DFT results

SOGGA11 predicts that In6AlN7 (I-4m2) (remark: doubtful: the gap is so narrow that the bands may be crossed or inverted) has a computed electronic band gap of 0.1 eV.
r2SCAN-L predicts that GaCu6Ge (P-6m2, No. 187) has an electronic DOS in a window of about ±0.2 eV centered on the Fermi energy of 0.318 states/eV per atom.
Measurements on CsNO2 (Pm-3m) find a formation enthalpy of -85 kcal/mol (298 K). GGA-PBEsol predicts that caesium nitrite (C2, No. 5) has a formation energy per atom of -1.0 eV per atom.
rVV10 gives Ge2S3 (R-3, No. 148) (ε_[0001] = +2%, uniaxial) an energy difference ΔE with respect to the unstrained lattice of 0.548 meV atom⁻¹ and a uniaxial tensile stress (negative in compression) of 0.398 GPa.
BEEF-vdW gives SnLi2GeSe2S2 (Cm, No. 8) an electron effective mass m* of 0.53 m_0.
r²SCAN gives Sr2GeO4 (I4/mmm) (-1% biaxial strain in the (001) plane) a computed lowest direct band-gap energy E_dir of 4.030 eV.
HSE06 predicts that AlNiTa4 (I422, No. 97) (with the lattice vectors of Zr4NiAl) has a computed electronic band gap of 0.0 eV.
r2SCAN+rVV10 gives Pb5C4Ge (I-4, No. 82) a formation energy per atom of 1.2 eV per atom.
PET-OMAD-S (machine-learned potential) gives MgCd3S2Te2 (R3m, No. 160) a B0 of 46 GPa.
r²SCAN gives BiMgRbBr6 (P312, No. 149) (remark: without LO-TO splitting) a highest-frequency Γ mode without LO–TO splitting of 234 cm⁻¹.
GGA-PBEsol gives BiCd2Ag3O6 (C2/m, No. 12) ((010) biaxial strain, ε = -3%) (remark: without LO-TO splitting) a highest-frequency Γ mode without LO–TO splitting of 604 cm⁻¹.
In the lab, TaNO (C2/m) shows a = 12.931, b = 3.874, c = 6.698 Å (powder X-ray diffraction, on the paper's own axes). r²SCAN gives TaNO (C2/m, No. 12) ((100) biaxial strain, ε = -1.2%) a cell length a of 13.17 angstrom, a unit-cell parameter b of 3.811 angstrom, a length of lattice vector c of 6.641 angstrom, a theoretical density of 8.783 g/cm^3, a mean nearest-neighbour distance of 1.935 angstrom and a minimum distance from N to its nearest neighbors of 1.917 angstrom.
AM05 predicts that ZnHgPb2S4 (P3m1, No. 156) has a formation energy per atom of -0.3 eV per atom.
r²SCAN predicts that Ba4Li3AgSb4 (Imm2) (remark: doubtful) has an orientationally averaged electronic relative permittivity εr,∞ of 9.261 and a direction-averaged n(0) of 3.043.
GGA-PBEsol gives Ag3SbO4 (R3c, No. 161) a formation energy per atom of -0.5 eV per atom.
rVV10 predicts that HfTaS3Se (P3m1, No. 156) (with the lattice vectors of VHfS3Se) (remark: without LO-TO splitting) has a highest-frequency Γ mode without LO–TO splitting of 342 cm⁻¹.
r²SCAN predicts that Ga3NAs2 (I-4m2) has a theoretical density of 5.621 g/cm^3, a mean nearest-neighbour distance of 2.245 angstrom, a cell length a of 3.751 angstrom, a length of lattice vector c of 15.66 angstrom and an avg. NN distance at the N site (4 neighbors) of 2.103 angstrom.
r²SCAN predicts that Au2As (Fm-3m, No. 225) has a lowest zone-center optical phonon frequency (negative if imaginary) of 70.14 cm⁻¹.
TM predicts that AgRbCsCl7 (I-4m2, No. 119) has a volume of 29 Å3/atom.
HSE06 predicts that Tl3BiSe4 (I4/mmm) has an electronic DOS in a window of about ±0.2 eV centered on the Fermi energy of 0.393 states/eV per atom.
HSE06 gives Ti2MoSiC4 (P3m1, No. 156) a volume of 12 Å3/atom.
WC gives AlAgGeSe3S (P1, No. 1) a volume of 24 Å3/atom.
r2SCAN+D3(BJ)-ATM gives SnAl2ZnO6 (R3, No. 146) a formation energy per atom of -2.5 eV per atom.
GGA-PBEsol gives MoTa (Fd-3m, No. 227) (remark: without LO-TO splitting) a highest-frequency Γ mode without LO–TO splitting of 231 cm⁻¹.
MACE-MPA-0 (machine-learned potential) predicts that InCuSr2O3Te (P4/nmm, No. 129) (remark: without LO-TO splitting) has a highest-frequency Γ mode without LO–TO splitting of 575 cm⁻¹.
r²SCAN predicts that WHf2C3 (P-3m1, No. 164) has a volume of 12 Å3/atom.
PET-OMat-S+D3(BJ) (machine-learned potential) gives MgBiSbF12 (P1) (+1.5% biaxial strain in the (001) plane) a lowest zone-center optical phonon frequency (negative if imaginary) of 64.82 cm⁻¹.
r²SCAN predicts that Co2AgTa (P4/mmm, No. 123) has a formation energy per atom of 0.2 eV per atom.
OFR2 predicts that FeV2 (Cmcm, No. 63) (with the lattice vectors of Ti2Fe) (remark: doubtful) has a net spin moment of 0.1 μ_B/atom.
HSE06 predicts that Sn3SiGe4 (Cm) (at 2 GPa) has a volume of 26 Å3/atom.
r2SCAN+D3(BJ)-ATM gives Sn3CaSrO8 (Cm, No. 8) a static dielectric constant ε0 of 9.
HSE06 gives SnGe (P3m1, No. 156) a lowest zone-center optical phonon frequency (negative if imaginary) of 38.69 cm⁻¹.